First-principles data

formula; symmetry; system; theory; volume [Å³ per atom]; experimental value
Sr4AgCu3; Pmm2; +0.5% uniaxial deformation along [100]; r2SCAN; 29.2; -
Ti3Co2Cu2; I4/mmm; at a pressure of 3 GPa; SevenNet-l3i5 (machine-learned potential); 13.1; -
Al4Se4BrClI2; P1; -; HSE06+D3; 32.0; -
CF5NS2; P-1; at 4.5 GPa; rev-vdW-DF2; 12.2; CF5NS2 (P-1) at ambient pressure: volume 15.72 Å³/atom (diffraction)
Ti2MoGe2Si4; C222; ε_biax = +0.75% in the (100) plane; PET-OMAD-S (machine-learned potential); 14.3; -
LaAu5; F-43m; -; SevenNet-0 (machine-learned potential); 21.1; -
CaAuBi; P63mc; ε_biax = +3% in the (0001) plane; PBEsol; 26.4; unstrained CaAuBi (F-43m): volume 26.80 Å³/atom (diffraction)
TiGeSe4O12; P-1; -; r2SCAN; 15.1; -
alpha-CF4; C2/c; -; HSE06+D3; 13.2; volume 13.32 Å³/atom (diffraction)
Hg3ZnS2Se2; P3m1; +1% uniaxial strain along [1-100]; PET-MAD-S 1.6 (machine-learned potential); 26.2; -
Ruddlesden–Popper Li2SrNb2O7; I4/mmm; ε_biax = +0.5% in the (001) plane; HSE06; 11.8; unstrained Li2SrNb2O7 (I4/mmm): volume 11.76 Å³/atom (diffraction)
Al6NP4As; P3m1; -; r2SCAN; 19.1; -
W2PtCo2Si4; P3m1; -; PET-OMat-S (machine-learned potential); 14.9; -
Fe7Ni3; C2/m; +2% uniaxial deformation along [001]; PBEsol; 10.9; -
InSn3; I-42d; -; PBEsol; 26.6; -
Ga2ZrO5; Cmcm; -; PBEsol; 12.1; -